Simulation summary

kesterite Ag2ZnSnS4; PBE0@PBE; calculated electronic band gap: 2.32 eV
ZrSi3O8 (space group Fmm2, no. 42); r2SCAN; calculated minimum direct band gap: 5.437 eV
tsumoite (BiTe); LDA; volume per atom: 33.2 Å^3/atom; vs experimental value: volume = 33.94 Å³/atom (diffraction)
YAgMg (space group P-62m); PBEsol; volume per atom: 22.6 Å^3/atom; vs experimental value: volume = 23.37 Å³/atom (diffraction)
PdIr (space group R-3m), +2.4% biaxial strain in the (0001) plane; PBEsol; a-axis lattice constant: 2.790 Å; lattice parameter c: 26.20 Å; density: 16.84 g/cm3; nearest-neighbor distance averaged over all atoms: 2.688 Å; minimum distance from Pd to its nearest neighbors: 2.725 Å; maximum distance from Pd to its first-shell neighbors: 2.790 Å
RbZn2Al2 (space group I4/mmm, no. 139); PBEsol; lowest optical phonon frequency at Γ (imaginary shown as negative): 70.28 cm^-1
ScBiFe2O6 (space group R3); HSE06 (remark: not the ground state); net magnetic moment μ: 1.00 μ_B/atom
gamma-Si3N4 (space group Fd-3m, no. 227), +1% (001) biaxial strain; PBEsol+D3(BJ); calculated minimum direct band gap: 3.100 eV; vs experimental value: unstrained Si3N4 (cubic spinel, Fd-3m): band gap = 4.8 eV (powder, soft X-ray absorption and emission spectroscopy)